{"compound": "tetragonal BaSrHf2O6", "space_group": "P4/mmm, no. 123", "method": "PBE", "shear modulus (Hill average) [GPa]": 96.83, "Young's modulus (Hill average) [GPa]": 240.9, "Poisson's ratio (Hill average)": 0.244, "longitudinal speed of sound in a polycrystal [km/s]": 6.088, "transverse speed of sound in a polycrystal [km/s]": 3.542}
{"compound": "monoclinic SnCO4", "space_group": "P2, no. 3", "method": "SevenNet-0 (machine-learned potential)", "shear modulus (Hill average) [GPa]": 25.76, "Young's modulus (Hill average) [GPa]": 68.87, "Poisson's ratio (Hill average)": 0.337, "longitudinal speed of sound in a polycrystal [km/s]": 4.680, "transverse speed of sound in a polycrystal [km/s]": 2.321, "elastic Debye temperature [K]": 345.9}
{"compound": "wurtzite InP", "lab value": "InP (F-43m): Young's modulus 89 GPa; InP (zincblende, F-43m): shear modulus 36.5 GPa (isotropic polycrystal average)", "method": "r2SCAN", "shear modulus (Hill average) [GPa]": 34.39, "Young's modulus (Hill average) [GPa]": 88.36, "elastic constant C11 [GPa]": 118.2, "elastic constant C12 [GPa]": 49.33, "elastic constant C13 [GPa]": 36.03}
{"compound": "chalcopyrite AgGaTe2", "method": "PBE", "shear modulus (Hill average) [GPa]": 15.90, "Young's modulus (Hill average) [GPa]": 42.51, "elastic constant C11 [GPa]": 57.75, "elastic constant C12 [GPa]": 35.22, "elastic constant C13 [GPa]": 36.99}
{"compound": "Ag8Cu7Al", "space_group": "P3m1", "method": "EAM (force field)", "shear modulus (Hill average) [GPa]": 32.15, "Young's modulus (Hill average) [GPa]": 87.93, "elastic constant C11 [GPa]": 161.0, "elastic constant C12 [GPa]": 100.7, "elastic constant C13 [GPa]": 76.88, "elastic constant C33 [GPa]": 166.0}
{"compound": "cubic W3GaC", "space_group": "Pm-3m, no. 221", "method": "SevenNet-l3i5 (machine-learned potential)", "shear modulus (Hill average) [GPa]": 48.55, "Young's modulus (Hill average) [GPa]": 136.1, "elastic constant C11 [GPa]": 350.0, "elastic constant C12 [GPa]": 172.3, "elastic constant C44 [GPa]": 31.61, "Poisson's ratio (Hill average)": 0.402}
{"compound": "wurtzite SiGe", "space_group": "P63mc", "method": "Tersoff (force field)", "shear modulus (Hill average) [GPa]": 56.95, "Young's modulus (Hill average) [GPa]": 140.1, "energy relative to the I-4m2 structure [meV/atom]": 1.37}
{"compound": "wurtzite InAs", "space_group": "P63mc, no. 186", "lab value": "InAs (F-43m): shear modulus 29.5 GPa (isotropic average of measured elastic constants), Young's modulus 74 GPa", "method": "GFN1-xTB (tight binding)", "shear modulus (Hill average) [GPa]": 14.89, "Young's modulus (Hill average) [GPa]": 40.84, "elastic constant C11 [GPa]": 73.66, "elastic constant C12 [GPa]": 44.07, "elastic constant C13 [GPa]": 37.70, "elastic constant C33 [GPa]": 90.80}